GeSi6C7 (I-4m2, #119) (with the lattice vectors of SnSi6C7) was studied in hybrid DFT (HSE06), where its calculated E_g (direct) equals 2.369 eV. Within HSE12, BaAgO2 (Cmmm, #65) (remark: doubtful) is found to have a calculated E_g (direct) of 0.855 eV. Hf2ZrGeO8 (C222) was studied in evGW0@PBEsol, where its calculated E_g (direct) equals 6.045 eV. alpha-tin selenide (+1.6% strain along the [100] axis, no transverse cell relaxation) was studied in hybrid DFT (HSE06), where its calculated E_g (direct) equals 1.388 eV. Experimentally, unstrained SnSe (Pnma) has a smallest direct gap of 1.3 eV (bulk). Within DD-RSH-CAM, zinc-blende MgSe (F-43m) (-2.4% biaxial strain in the (111) plane) is found to have a calculated E_g (direct) of 4.299 eV. Measurements on unstrained MgSe (zinc blende, F-43m) find a band gap of 4.05 eV (300 K). Within hybrid DFT (HSE06), Ba3SiO (Imma, #74) is found to have a calculated E_g (direct) of 0.353 eV and a harmonic average of the effective mass of holes over crystal directions of 0.211 mₑ. LaCuSeTe (R-3m, #166) was studied in hybrid DFT (HSE06), where its calculated E_g (direct) equals 1.551 eV. HgZnCdSe3 (Cc, #9) (+2% strain along the [010] axis, no transverse cell relaxation) was studied in hybrid DFT (HSE06), where its calculated E_g (direct) equals 1.026 eV, its strain energy per atom equals 2.884 meV/atom and its uniaxial normal stress (compression negative) equals 1.691 GPa. BiSbSTeSe (Cm) (+2% biaxial strain in the (100) plane, other dimensions held) was studied in HSE06+D3(BJ), where its calculated E_g (direct) equals 0.661 eV. beta-magnesium pyrovanadate (biaxially strained by -3% in the (010) plane, cell otherwise fixed) was studied in DD-r²SCANH, where its calculated E_g (direct) equals 5.388 eV. GaAl3N4 (P3m1) (at 10 GPa) was studied in mBJ, where its calculated E_g (direct) equals 4.715 eV. Measurements on Al0.75Ga0.25N (alloy, wurtzite, P63mc) find a band gap of 5.25 eV (film, 300 K, deep-UV photoluminescence). pyrite-type tin dioxide (Pa-3, #205) (-0.5% strain applied along the [111] axis) was studied in DFT (LDA), where its calculated E_g (direct) equals 1.083 eV. As measured, unstrained SnO2 (P42/mnm) has a band gap of 3.5 eV (approximate). GaAlB2N4 (Pm, #6) (-3% (010) biaxial strain) was studied in r²SCAN-L, where its calculated E_g (direct) equals 4.417 eV. Within r²SCAN+D3(BJ), Ca2CdIBr5 (Cm, #8) (-1.2% strain applied along the [010] axis) is found to have a calculated E_g (direct) of 3.372 eV. Within ωB97X, Li2TeIBr5 (Cm, #8) is found to have a calculated E_g (direct) of 6.719 eV. Within HISS+SOC, SrLa2S2F4 (I4/mmm, #139) (-0.5% (001) biaxial strain) is found to have a calculated E_g (direct) of 3.029 eV, a strain energy per atom of 0.461 meV/atom and an average in-plane stress (σ_xx + σ_yy)/2 (tensile > 0) of -0.825 GPa. Within DFT-PBEsol, Li2CdGeSe2Te2 (C2) is found to have a calculated E_g (direct) of 1.050 eV. Within HSE12+SOC, Li2YO6I (R-3, #148) (under 12 GPa) is found to have a calculated E_g (direct) of 6.192 eV. Ca6ZrSe8 (Fm-3m, #225) (-1.2% (111) biaxial strain) was studied in HISS, where its calculated E_g (direct) equals 2.865 eV. Cu2ZnSiS3Se (Cm, #8) was studied in GW (G0W0@PBEsol), where its calculated E_g (direct) equals 1.815 eV. LuTaS4 (P2/c, #13) was studied in HSE03, where its calculated E_g (direct) equals 1.689 eV, its harmonic average of the effective mass of holes over crystal directions equals 0.454 mₑ, its VRH shear modulus G equals 32.42 GPa, its polycrystalline Young's modulus (Hill) equals 85.74 GPa, its ν_H equals 0.322 and its polycrystalline longitudinal sound velocity equals 4.424 km s⁻¹. SnHfSi2O8 (Cmmm, #65) was studied in HSEsol, where its calculated E_g (direct) equals 4.653 eV. Within r²SCANh, CsLi2P (R-3m, #166) is found to have a calculated E_g (direct) of 1.513 eV. Within hybrid DFT (HSE06), Pb4SeTe3 (R-3m) is found to have a calculated E_g (direct) of 1.093 eV. CdBi2Te2Se2 (C2, #5) (with the lattice vectors of CdIn2Te2Se2) was studied in DFT-PBEsol (remark: doubtful: the gap is so narrow that the bands may be crossed or inverted), where its calculated E_g (direct) equals 0.546 eV. Within r²SCAN50, HfSn3O8 (Pm, #6) (with the lattice vectors of HfTi3O8) is found to have a calculated E_g (direct) of 7.601 eV. Within hybrid DFT (HSE06), TlTaF6 (R-3m, #166) is found to have a calculated E_g (direct) of 7.001 eV. Within DFT (LDA), SnSi7 (Pmm2, #25) (with the lattice vectors of GeSi7) (remark: doubtful: the gap is so narrow that the bands may be crossed or inverted) is found to have a calculated E_g (direct) of 0.165 eV. Within TASK, Cd2Mg2SeTe3 (Pmm2) is found to have a calculated E_g (direct) of 2.706 eV. Hg2Zn3S2Te3 (R3m) (+1.5% shear strain between [1-100] and [11-20]) was studied in hybrid DFT (HSE06), where its calculated E_g (direct) equals 0.184 eV, its strain energy per atom equals 0.508 meV/atom and its σ_shear equals 0.368 GPa. YSc2GaN4 (Cmmm, #65) (-1.6% (001) biaxial strain) was studied in rSCAN, where its calculated E_g (direct) equals 0.772 eV. cubic CsYbCl3 (+2.4% strain along the [110] axis, no transverse cell relaxation) was studied in DFT-PBEsol (remark: doubtful; 4f levels left out), where its calculated E_g (direct) equals 5.449 eV.